Simulation summary

Compound  Symmetry  System  Functional  Remark  Result  experiment
ScMoO2  R-3m  -  MACE-MPA-0 (machine-learned potential)  -  atomic volume 14.4 Å3/atom  -
MoMn2Ga  P4/mmm  (110) surface, 6.3 Å film  r2SCAN meta-GGA  doubtful  E_vac − EF 4.41 eV  -
TaVMo  Imma  -  r2SCAN+SOC  -  DOS within ~0.4 eV of EF 0.524 states/eV per atom; ΔE_mix vs. Fd-3m TaV2 and Fd-3m TaMo2 -104.5 meV atom⁻¹  -
Ni8Zr5Ti3  I4/mmm  -  DFT (PBEsol)  -  DOS within ~0.4 eV of EF 1.131 states/eV per atom; ΔE_mix vs. I4/mmm NiTi and I4/mmm NiZr 21.45 meV atom⁻¹  -
InAg8Te6  P1  small pair separation  HISS  -  DOS within ~0.4 eV of EF 0.211 states/eV per atom  -
Co7Cu3  P-6m2  -  DFT (PBEsol)  -  DOS within ~0.4 eV of EF 0.987 states/eV per atom; spin polarization around the Fermi energy -54.59 %; largest atomic spin magnetic moment 1.608 μ_B  -
HfZr2TiO8  Imm2  -  DFT (PBEsol)  -  calculated band gap Eg 2.56 eV  -
NaSr2Ta3O9  P-3m1  neutral Ta vacancy (site 2 of 2), supercell of 30 atoms  BEEF-vdW  -  DOS within ~0.4 eV of EF 0.386 states/eV per atom  -
chalcopyrite MgSiAs2  I-42d  -  DD-RSH-CAM  -  calculated width of the largest electronic gap close to EF 1.879 eV; calculated HOMO-LUMO energy gap ΔEHL 1.879 eV  optical gap 1.83 eV (at an unstated temperature)
In3Al2N2P3  R3m  -  PET-OMat-S (machine-learned potential)  -  C44 21.96 GPa; Poisson's ratio from the Hill-averaged bulk and shear moduli 0.322; Vickers hardness HV from an empirical formula 5.057 GPa; polycrystalline longitudinal elastic wave velocity vl 5.414 km/s; S-wave velocity of the polycrystalline material 2.772 km/s; θD^el 341.8 K  -
Hf5C4N  Immm  (010) surface, 6.9 Å thick film  r2SCAN+SOC  -  calculated band gap Eg 0.00 eV  -
Ag2CdSiTe4  I-42m  (100) surface, 6.3 Å thick film  MS-PBEl  doubtful: it includes the strain energy of another functional's geometry  surface formation energy 0.12 J/m²  -
Li2B2S5  Cmcm  Si substituting for B, 1 in 8  r2SCAN meta-GGA  -  substitution energy 0.48 eV  -
Ti2GeN  P63/mmc  -  DFT (PBEsol)  -  bulk modulus B0 181 GPa  -
CsAgBr2  -  (100)-cut slab, approximately 10 Å thick, with Cu on the outermost Ag sites  HSEsol  -  EA 2.50 eV  -
TaMoSi2C4  P3m1  (11-20) surface, 4.7 Å film  HSE06 hybrid DFT  -  DOS within ~0.2 eV of EF 0.193 states/eV per atom  -
Mo3Ni  Pm-3n  Ta on the Mo site, substitution level 1/24  r2SCAN meta-GGA  -  length of lattice vector a 4.866 Å; average nearest-neighbor distance at the 14-coordinate dopant site 2.840 Å; change in cell volume per atom 0.562 %  -
LuS2  C2/m  -  HSE06 hybrid DFT  -  calculated band gap Eg 2.92 eV  -
AgCu2  Fd-3m  neutral Ag-on-Cu antisite defect, supercell of 48 atoms  BEEF-vdW  -  DOS within ~0.4 eV of EF 0.282 states/eV per atom  -
Ti8N3O2  C2/m  (110) surface, 10.1 Å thick film  r2SCAN meta-GGA  -  E_vac − EF 3.54 eV  -
WGa4  Im-3m  Nb on the W site, substitution level 1/5  DFT (PBEsol)  -  calculated HOMO-LUMO energy gap ΔEHL 0.000 eV  -
KFeCl4  P21/c  (001) surface, 9.7 Å thick film  HSE06 hybrid DFT  -  calculated band gap Eg 3.64 eV  -
tetragonal Nb4N3  -  Mn on the Nb site (5-fold site), substitution level 1/20  r2SCAN+rVV10  -  substitution energy 1.22 eV  -
Sc4SeS3  Pm-3m  Hf substituting for Sc (next to 6 S), 1 in 16  PET-OMat-S (machine-learned potential)  -  substitution energy 1.43 eV  -
Y4RuPt3  P4/mmm  neutral Pt vacancy (site 1 of 2), supercell of 32 atoms  r2SCAN+SOC  -  DOS within ~0.4 eV of EF 0.452 states/eV per atom  -
Ti2VSn  P4/mmm  (110) surface, 4.7 Å film  HSE06 hybrid DFT  -  calculated band gap Eg 0.00 eV  -
CoGe2  I4/mcm  (101) surface, 9.4 Å thick film  r2SCAN meta-GGA  -  surface formation energy 1.00 J/m²  -
L12 Ag3In  -  (111) surface, 7.2 Å thick film  BEEF-vdW  doubtful  E_vac − EF 4.48 eV  -
Ni2CuSb  Fm-3m  (110) surface, 4.2 Å film  BLYP  -  surface formation energy 0.69 J/m²  -
Nb2IrSi2  P4/mbm  (100) surface, 6.1 Å thick film  optB88-vdW  -  DOS within ~0.2 eV of EF 0.669 states/eV per atom  -
CaPdNi2  R-3m  neutral Ni vacancy, 36-atom cell  HSE06 hybrid DFT  -  DOS within ~0.4 eV of EF 0.244 states/eV per atom; spin polarization around the Fermi energy -12.39 %; total magnetization of the cell 10.81 μ_B; largest atomic spin magnetic moment 0.997 μ_B  -
Fr2PtTe2  Immm  neutral Pt vacancy, 35 atoms per supercell, pure elements as reference  DFT (PBEsol)  doubtful  defect formation enthalpy ΔHf 2.01 eV  -